| crystal | symmetry | case | theory | remark | result | measured |
|---|---|---|---|---|---|---|
| Na3OCl | Pm-3m | +1% biaxial strain in the (001) plane | optB86b-vdW | - | strain energy per atom 0.840 meV per atom; direction-averaged in-plane stress σip (positive for tension) 0.823 GPa | - |
| AlB2-type TaB2 | P6/mmm | -3% biaxial strain in the (11-20) plane | DFT-PBEsol | doubtful | dimensionless electron–phonon coupling λel-ph 0.812 | - |
| BaPb3Se4 | Pm-3m | - | DFT (LDA) | - | mean atomic volume 29.3 Å³ per atom | - |
| CuAu-type In₀.₅Ga₀.₅P | - | - | PET-OMAD-S (machine-learned potential) | - | bulk modulus B 71 GPa | - |
| alpha-germanium(II) telluride | - | -1% equibiaxial strain in (0001) | DFT-PBEsol | - | mean atomic volume 25.9 Å³ per atom | unstrained GeTe (Fm-3m): volume 27.27 Å³/atom (diffraction) |
| cubic diamond (carbon) | - | +1% equibiaxial strain in (001) | GFN1-xTB (tight binding) | - | hole eff. mass (directional harmonic avg.) 0.420 m_e; strain energy per atom 4.089 meV per atom; direction-averaged in-plane stress σip (positive for tension) 11.61 GPa | unstrained C (diamond, Fd-3m): hole mass 0.75 m_e (298 K) |
| hexagonal ReB2 | P63/mmc | at 8 GPa | DFT-PBEsol | - | D(E) averaged from about 0.2 eV below to about 0.2 eV above EF 0.207 states/eV per atom; directionally averaged bare plasma frequency 6.259 eV; intraband plasma energy for polarisation parallel to the basal plane 4.650 eV; intraband plasma frequency ωp (E ∥ c) 8.618 eV; ⟨ρλ⟩ (orientational average) 10.56 10⁻¹⁶ Ω m²; in-plane ρ0 × λ (⊥ c) 16.89 10⁻¹⁶ Ω m² | - |
| rock-salt lithium chloride | - | - | LDA (VWN) | - | calculated electronic band gap 6.23 eV | band gap 9.5 eV (approximate, exciton absorption not clearly separated, optical absorption) |
| WMoCAl | P3m1 | - | DFT-PBEsol | - | D(E) averaged from about 0.2 eV below to about 0.2 eV above EF 0.588 states/eV per atom; average vF 3.466 10⁵ m/s; GH 119.8 GPa; polycrystalline Young's modulus (Hill) 307.7 GPa; elastic stiffness constant C11 365.1 GPa; elastic stiffness constant C12 216.2 GPa | - |
| Al2TaRu3 | P4/mmm | - | DFT-PBEsol | - | elastic stiffness constant C33 406.4 GPa; elastic stiffness constant C44 108.0 GPa; directionally averaged bare plasma frequency 4.902 eV; intraband plasma energy for polarisation parallel to the basal plane 4.987 eV; intraband plasma frequency ωp (E ∥ c) 4.728 eV; ⟨ρλ⟩ (orientational average) 13.63 10⁻¹⁶ Ω m² | - |
| CaCd2P2 | P-3m1 | +2.4% biaxial strain in the (0001) plane, other dimensions held | DFT (LDA) | - | calculated min. direct gap 0.744 eV | unstrained CaCd2P2 (P-3m1): band gap 1.58 eV (powder, photoluminescence) |
| zinc-blende ZnS | - | - | DFT-PBEsol | - | mean atomic volume 19.2 Å³ per atom | volume 19.09 Å³/atom (diffraction) |
| tetragonal MgZn₂Te₃ | I4̄m2, no. 119 | - | PET-OMAD-S (machine-learned potential) | - | GH 17.98 GPa; polycrystalline Young's modulus (Hill) 47.38 GPa; elastic stiffness constant C11 72.43 GPa; elastic stiffness constant C12 20.92 GPa; elastic stiffness constant C13 35.77 GPa; elastic stiffness constant C33 60.46 GPa | - |
| rock-salt hafnium(III) nitride | - | +3% equibiaxial strain in (001) | DFT-PBEsol | - | crystal density 13.35 g cm⁻³; mean NN distance 2.227 Å; min. N–1NN distance 2.227 Å; d_max from N to its first coordination shell 2.318 Å; out-of-plane strain ε⊥ for the (001) orientation -1.040 % | unstrained HfN (cubic, Fm-3m): density 13.9 g/cm³ |
| trigonal BaCd₂Sb₂ | P3̄m1, no. 164 | - | DFT (LDA) | doubtful | D(E) averaged from about 0.2 eV below to about 0.2 eV above EF 0.036 states/eV per atom | - |
| OsO2 | P42/mnm | at 5 GPa | DFT-PBE | - | calculated electronic band gap 0.00 eV | - |
| tetragonal ordered TaGe₀.₅Si₁.₅ | P4mm, no. 99 | constrained to the W₂GeSi₃ lattice | DFT-PBEsol | - | ρλ along the c-axis 14.91 10⁻¹⁶ Ω m² | - |
| hexagonal Zr₂RuSi | P6₃/mmc, no. 194 | - | PET-MAD-S 1.6 (machine-learned potential) | - | formation energy from the elements -0.35 eV per atom | - |
| rock-salt PbSe | Fm-3m | +1.5% uniaxial strain along [001] | DFT (LDA) | - | strain energy per atom 2.597 meV per atom; uniaxial stress (+ tensile, − compressive) 2.051 GPa | - |
| trigonal YGaN₂ | P3m1, no. 156 | - | PET-OMAD-S (machine-learned potential) | without LO-TO splitting | ω_max(Γ) 623 cm⁻¹ | - |
| tetragonal SrAg₂Si₂ | I4/mmm, no. 139 | - | PET-OMAD-S (machine-learned potential) | - | GH 44.44 GPa; polycrystalline Young's modulus (Hill) 112.0 GPa; elastic stiffness constant C11 135.3 GPa; elastic stiffness constant C12 28.33 GPa; elastic stiffness constant C13 60.85 GPa; elastic stiffness constant C33 133.7 GPa | - |
| MoSi2-type Hf2Cu | I4/mmm | - | DFT (LDA) | - | calculated electronic band gap 0.00 eV | - |
| cubic SrCd | Pm3̄m, no. 221 | [001]–[110] shear strain: +1.12% | DFT-PBEsol | - | mean NN distance 3.429 Å; min. Cd–1NN distance 3.429 Å; d_max from Cd to its first coordination shell 3.465 Å | - |
| wurtzite SiGe | P63mc | - | DFT-PBEsol | without LO-TO splitting | ω_max(Γ) 404 cm⁻¹ | Si0.5Ge0.5 (diamond-type random alloy, Fd-3m): highest zone-centre phonon 490 cm⁻¹ (film, 300 K, Raman scattering) |
| tetragonal ZrNbC₂ | P4/mmm, no. 123 | superlattice, 1/1 stacking | MACE-MPA-0 (machine-learned potential) | - | formation energy from the elements -0.72 eV per atom | - |
| cubic potassium hydride | Fm3̄m, no. 225 | - | DFT-PBE | - | ε(0) 8.3 | - |
| NaCl-type strontium monoxide | - | - | DFT (r2SCAN) | - | mean atomic volume 17.3 Å³ per atom | volume 17.18 Å³/atom (diffraction) |
| rhombohedral magnesium germanium nitride | R3̄m, no. 166 | +3% equibiaxial strain in (0001) | HSE06@PBE | - | calculated electronic band gap 3.11 eV | MgGeN2 (Pna21): band gap 4.28 eV (film, optical transmittance) |
| tetragonal Ti₂RuAl | P4/mmm, no. 123 | - | DFT (LDA) | - | mean atomic volume 14.5 Å³ per atom | - |
| cubic aluminium arsenide | - | - | DFT (r2SCAN) | - | CBM effective mass 0.31 m_e | electron mass 0.35 m_e (zincblende, X minimum) |
| α-Ta2C | P-3m1 | -2.4% biaxial strain in the (0001) plane | DFT (r2SCAN) | doubtful | average vF 4.475 10⁵ m/s | - |
| rhombohedral ordered Mg₀.₅Zn₀.₅O | R3̄m, no. 166 | biaxially strained by +4.5% in the (0001) plane, cell otherwise fixed | PW91 | - | calculated min. direct gap 2.437 eV | Mg0.5Zn0.5O (alloy, P63mc): band gap 4.5 eV (film) |